- Zr2NbNi2 (Immm, orthorhombic): PET-OMat-S (machine-learned potential) bulk modulus 135 GPa
- Li3Ag2AuAt6 (P31m, trigonal): DFT (PBEsol) bulk modulus 21 GPa
- BaSr2Y4O9 (R3, rhombohedral): DFT (PBEsol) bulk modulus 116 GPa
- Ba3SiO (Imma, orthorhombic): DFT (PBEsol) bulk modulus 42 GPa
- STe2 (Fmmm): vdW-DF3-opt2 bulk modulus 52 GPa
- In3B2NAs4 (R3m): MACE-MPA-0 (machine-learned potential) bulk modulus 63 GPa
- HfRuBr6 (P-31m, trigonal): vdW-DF bulk modulus 11 GPa
- Nb2Re3 (C2/m, monoclinic): PET-OMat-S (machine-learned potential) bulk modulus 270 GPa
- MgCdZn2S4 (P-42m, tetragonal): PET-MAD-S 1.6+D3(BJ) (machine-learned potential) bulk modulus 69 GPa
- Cd3HgZn2S6 (P3m1): DFT (PBEsol) bulk modulus 65 GPa
- In4AlP5 (R3m, rhombohedral): GFN1-xTB (tight binding) bulk modulus 68 GPa
- TaCu2Al (Fm-3m, cubic): hybrid DFT (HSE06) bulk modulus 167 GPa
- CdZn4STe4 (Imm2, orthorhombic): MACE-MPA-0 (machine-learned potential) bulk modulus 46 GPa
- CaIr2C2 (Fddd): DFT (PBEsol) bulk modulus 206 GPa
- AgRhPdZn (F-43m): DFT (PBEsol) bulk modulus 173 GPa
- Pb2ZnI6 (P-31m, trigonal): rev-vdW-DF2 bulk modulus 13 GPa
- YMgAl4 (F-43m): DFT (PBEsol) bulk modulus 74 GPa
- Ti2WNi (Fm-3m, cubic): DFT (PBEsol) bulk modulus 190 GPa
- In2PbF4 (I4/mmm, tetragonal): rVV10 bulk modulus 29 GPa
- CrSi2 (P4/mmm): rVV10 (remark: not the ground state) bulk modulus 138 GPa; vs expt.: CrSi2 (P6222): bulk modulus 172 GPa (single crystal)
- Cd4Te3Se (P-43m, cubic): PET-OMAD-S (machine-learned potential) bulk modulus 43 GPa
- Cs2ThCl4IBr (Cm, monoclinic): DFT (PBEsol) bulk modulus 10 GPa
- BaLa2O2 (I4/mmm, tetragonal): HISS bulk modulus 29 GPa
- Al2SnS (I-42d, tetragonal): DFT (LDA) bulk modulus 58 GPa